First-principles data

crystal	space group	system	theory	remark	result	experiment
Li2PdSc4Si8O24	P-1	-	HSE06	-	calculated band gap 3.51 eV	-
normal spinel Mg2SnO4	Fd-3m	(110) surface	r2SCAN	-	ionization potential 5.90 eV	-
BiSF	P4/nmm	-	PBEsol	-	net magnetic moment 0.00 μB per atom	-
Tl3Cu5O4	P2_1/c	-	r2SCAN+U	-	net magnetic moment 0.00 μB per atom	-
Cs5KTi2O7	P2_1	temperature: 300	r2SCAN	-	lattice thermal conductivity along c at 300 K by the Boltzmann equation in r2SCAN 0.44 W/(m K)	-
Sc4O3N	Pm-3m	-	r2SCAN	-	shear modulus 138 GPa; Young's modulus 336 GPa	-
zinc germanium arsenide	P-42c	-	r2SCAN	without scattering by electrons	lattice thermal conductivity along a at 300 K by the Boltzmann equation in r2SCAN 19.43 W/(m K); lattice thermal conductivity along b at 300 K by the Boltzmann equation in r2SCAN 19.43 W/(m K); lattice thermal conductivity along c at 300 K by the Boltzmann equation in r2SCAN 20.30 W/(m K); mean lattice thermal conductivity with one isotope of each element at 300 K by the Boltzmann equation in r2SCAN 20.40 W/(m K); lattice thermal conductivity in its best direction at 300 K by the Boltzmann equation in r2SCAN 20.30 W/(m K)	ZnGeAs2 (I-42d): thermal conductivity 11 W/(m K) (300 K), thermal conductivity 0.11 W/(cm K), or 11 W/(m K) (300 K)
Pb2Ti3SnW3O18	P-1	-	r2SCAN	-	net magnetic moment 0.00 μB per atom	-